Compound, Symmetry, System, Method, Remark, Result, expt.
monoclinic BiSbSe3, #11, -, PBE+D3(BJ), -, density 6.927 g/cm³; mean distance to the nearest neighbour 2.825 Å, -
CdMg3S4, Amm2, -, HSE06@PBE, -, computed band gap 3.57 eV, -
orthorhombic CrSb2, #34, -2.4% [010] uniaxial strain, CHGNet 0.3.0 (machine-learned potential), -, "energy relative to the unstrained cell 1.003 meV/atom; uniaxial stress, positive in tension -0.637 GPa", -
monoclinic ordered PtGe0.25Si0.75, #6, under biaxial strain of -2.4% in the (100) plane, DFT (r2SCAN), -, lattice constant a 5.825 Å; lattice constant b 3.537 Å; lattice constant c 5.869 Å; density 12.87 g/cm³; mean distance to the nearest neighbour 2.425 Å; shortest distance from Pt to its first shell of neighbours 2.410 Å, -
CoNiSe2, P-3m1, +1% biaxial strain in the (0001) plane, DFT (PBEsol), -, strain normal to the (0001) plane -0.938 %, -
orthorhombic CoNiRu, #44, in the CoNiCu lattice, DFT (PBE), -, density of states within about 0.2 eV of the Fermi level 1.178 states/eV per atom; mean Fermi velocity 2.679 10⁵ m/s, -
alpha-cristobalite SiO2, #92, sheared by +1.5% between the [110] and [001] axes, r2SCANh, -, computed band gap 7.14 eV, "unstrained SiO2 (quartz, P3121): band gap 9.0 eV (approximate)"
lonsdaleite Si, -, -, DFT (PBEsol), -, lowest optical phonon at the zone centre (negative if imaginary) 93.62 cm⁻¹, -
Al4PAs3, Amm2, -, r2SCAN+rVV10, -, longitudinal speed of sound in a polycrystal 6.465 km/s; transverse speed of sound in a polycrystal 3.681 km/s; elastic Debye temperature 433.9 K, -
tetragonal Sr2ZrSnO6, #83, under biaxial strain of +1% in the (110) plane, DFT (PBEsol), -, electron effective mass 0.44 electron masses, -
monoclinic In5AlPSb5, #8, -1% [100] uniaxial strain, DFT-LDA, -, longest distance from P to its first shell of neighbours 2.619 Å; mean transverse strain 0.355 %, -
tetragonal CuBr2, #123, -, PBE+D3(BJ), -, density 4.177 g/cm³; mean distance to the nearest neighbour 2.398 Å; lattice constant a 4.797 Å; lattice constant c 3.859 Å; mean distance from the Br site to its 2 nearest neighbours 2.398 Å, "CuBr2 (monoclinic, C2/m): density 4.77 g/cm³"
cubic ordered Sn0.5Si0.5O2, #216, -, hybrid DFT (HSE06), -, computed smallest direct gap 4.407 eV, -
trigonal Ti4Al2CN, #164, -, DFT (PBEsol), -, density of states within about 0.2 eV of the Fermi level 0.439 states/eV per atom, -
cadmoselite (CdSe), -, -, DFT (PBE), -, volume 30.0 Å³ per atom, volume 28.05 Å³/atom (diffraction)
orthorhombic Ti2HfCN2, #44, -0.5% [100] uniaxial strain, DFT (PBEsol), -, volume 10.3 Å³ per atom, -
tetragonal ordered Mo0.5W0.5O3, #99, -, DFT (PBE), doubtful, lattice constant c 4.107 Å, -
orthorhombic Ni3Fe, #59, sheared by +4.5% between the [100] and [001] axes, PW91, -, density of states within about 0.2 eV of the Fermi level 0.848 states/eV per atom; spin polarisation near the Fermi level -62.27 %; largest spin moment on one atom 2.735 μB, "unstrained Ni3Fe (phase not stated): ordered moment 2.97 μB (for Fe, ordered alloy, order about 0.9 assumed, neutron diffraction)"
hexagonal Ba2CuS3, #174, P = 1.5 GPa, DFT (PBE), -, lattice constant a 7.179 Å; lattice constant c 4.558 Å; density 3.545 g/cm³; mean distance to the nearest neighbour 2.476 Å; shortest distance from Ba to its first shell of neighbours 2.955 Å; longest distance from Ba to its first shell of neighbours 3.127 Å, -
trigonal WReS3Se, #156, -, DFT (PBE), -, density of states within about 0.2 eV of the Fermi level 0.468 states/eV per atom; spin polarisation near the Fermi level 17.74 %; largest spin moment on one atom 0.424 μB, -
ZrNbO4, P4/mmm, +2.4% uniaxial strain along [001], DFT (PBE), -, volume 10.9 Å³ per atom, -
cubic SnO2, #227, P = 1.5 GPa, DFT (PBE), -, volume 29.0 Å³ per atom, SnO2 (P42/mnm) at ambient pressure: volume 11.92 Å³/atom (diffraction)
orthorhombic KTlAl2F8, #65, -, DFT (PBEsol), -, volume 13.4 Å³ per atom, -
ordered Sn0.5Si0.5S0.5Se1.5, -, "two-dimensional crystal, in the SnGeSSe3 lattice", hybrid DFT (HSE06), -, computed band gap 0.94 eV, -
monoclinic Pt4Pd, #12, under biaxial strain of +0.5% in the (001) plane, DFT (PBEsol), -, longest distance from Pt to its first shell of neighbours 2.792 Å; strain normal to the (001) plane -0.653 %, -
orthorhombic MnRu11C4, #38, -, DFT (PBE), -, formation energy 0.28 eV per atom, -
AuNiO2, P-4m2, +1.2% uniaxial strain along [110], PET-OMat-S (machine-learned potential), -, volume 13.0 Å³ per atom, -
tetragonal Zr2SiN4, #122, -, HSE06@PBE, -, computed smallest direct gap 2.794 eV, -
Ge2Bi2Te5, Cm, "+2% biaxial strain in the (010) plane, other dimensions held", DFT (PBEsol), "doubtful: the k-points may have missed a band edge, or a crossing of bands", computed band gap 0.37 eV, -
monoclinic B6N5P, #8, "+2% equibiaxial strain in (010), other strain components zero", DFT (PBEsol), doubtful, hole mass (harmonic mean over directions) 0.310 m_e, -
rock-salt SrS, Fm-3m, -, DFT (PBEsol), -, volume 26.7 Å³ per atom, volume 27.27 Å³/atom (diffraction)
orthorhombic ordered Ge0.375Si0.625, #38, "+4.5% equibiaxial strain in (001), other strain components zero", Tersoff (force field), -, "energy relative to the unstrained cell 48.91 meV/atom; mean in-plane stress, positive in tension 7.568 GPa", -